ordered Hf0.25Zr0.75O2 (I-42m), neutral Hf-on-Zr antisite defect (HfZr) (site 2 of 2), supercell size: 24 atoms, reference: pure elements by PBE (remark: doubtful: it includes the strain energy of another functional's geometry) -> formation energy -0.31 eV
Ca3La3Pb2 (R-3m) by r²SCAN+SOC -> DOS within ~0.4 eV of EF 0.765 states/eV per atom
(100)-oriented MnGaGe surface (P4/nmm), 7.9-Å-thick slab by PBEsol -> DOS within ~0.2 eV of EF 0.524 states/eV per atom, spin polarization near the Fermi level -13.14 %, highest spin moment of any atom 2.915 μ_B
HfTa3O8 (Pmmm) by r2SCAN -> DOS within ~0.4 eV of EF 0.355 states/eV per atom
ScCuSi (P-62m), As substituting for Si (AsSi) (next to 6 Cu and 3 Sc), site fraction 1/9 by PET-MAD-S 1.6 (machine-learned potential) -> ΔE_sub -0.36 eV
ordered Zr0.2Ti0.8N (Immm) by MACE-MPA-0 (machine-learned potential) -> formation energy from the elements -1.73 eV atom⁻¹
MgIn3 (Pm-3m), Li substituting for Mg (LiMg), site fraction 1/8 by PBE -> lattice parameter a 4.655 Å, average distance from the impurity site to the 12 nearest atoms 3.275 Å, volume change per atom -0.383 %
ordered Cs0.25K0.75Cl (Im-3m) by PBE -> GH 8.50 GPa, isotropic Young's modulus in the Voigt–Reuss–Hill (VRH) scheme 21.92 GPa, highest Γ-point phonon frequency of the simulation cell 144.8 cm⁻¹, energy of mixing ΔE_mix (reference states: CsCl and KCl, both in space group Pm-3m) 26.51 meV/atom, Poisson's ratio νH in the Hill approximation 0.290, longitudinal wave speed cL in a polycrystal 3.306 km/s
Y2ScInN4 (R-3m), Sn substituting for Sc, 1 in 4 by PBEsol -> ΔE_sub 4.83 eV
V2Cl2FBr3, 2D sheet by r2SCAN (remark: doubtful) -> ionization potential 6.48 eV
ordered In0.75Ga0.25Se (P1) by PBE+D3(BJ) (remark: doubtful: the cell and its end members may not have kept one structure) -> energy of mixing ΔE_mix (reference states: InSe and GaSe, both in space group C2/m) 7.332 meV/atom
(010)-oriented HfSiO4 surface (Cmmm), 13.0-Å-thick slab by LDA (remark: doubtful: it includes the strain energy of another functional's geometry) -> surface energy γ 1.65 J m-2
(010)-oriented As2STe2 surface (Cm), 5.9-Å-thick slab by r2SCAN -> conduction band minimum below the vacuum level 4.45 eV
HfSn3Se2S6, sheet by PET-OMat-S (machine-learned potential) -> average two-dimensional elastic modulus E2D 57.75 N/m
InBi (P4/nmm), Pb substituting for In, 1 in 16 by SevenNet-l3i5 (machine-learned potential) -> ΔE_sub 0.07 eV
LuScSi2O7 (C2) by PBE -> calculated widest band gap in the vicinity of the Fermi level 4.646 eV, calculated energy separation between the highest filled and lowest empty states 4.646 eV
rhombohedral SbI3, 2D sheet, number of layers: 2 by r²SCAN+D3(BJ) (remark: doubtful) -> hole effective mass (harmonic mean over directions) 2.471 m_e
GeSi2 (P-3m1), As substituting for Ge (AsGe), site fraction 1/8 by PBE -> ΔE_sub 0.52 eV
Be2LaScO5 (Cc) by LDA -> calculated band-gap energy 4.17 eV
SiGe (Pmma), (100) surface, 7.9 Å film, hydrogen-capped by HSE06@PBE -> calculated direct gap Eg,dir 1.894 eV
HfTi2Si3C6 (P31m), B substituting for C (next to 3 Si and 1 Ti), 5.56% B by r2SCAN -> total magnetization of the cell 0.999 μ_B, highest spin moment of any atom 0.267 μ_B
LiGaS2 (Pmn21), neutral S vacancy (next to 1 Ga and 3 Li), 32-atom cell by PBEsol -> average nearest-neighbor outward relaxation at the defect site -0.037 Å, largest displacement of a host atom 0.573 Å
(111)-oriented face-centered cubic Au surface, 11.7-Å-thick slab by PBE+SOC -> work function Φ 5.10 eV [expt.: work function = 5.31 eV ((111) face)]
InFe3O6 (R3), Mn substituting for Fe (MnFe) (site 3 of 3), site fraction 1/12 by PBEsol -> total magnetization of the cell 17 μ_B, highest spin moment of any atom 3.676 μ_B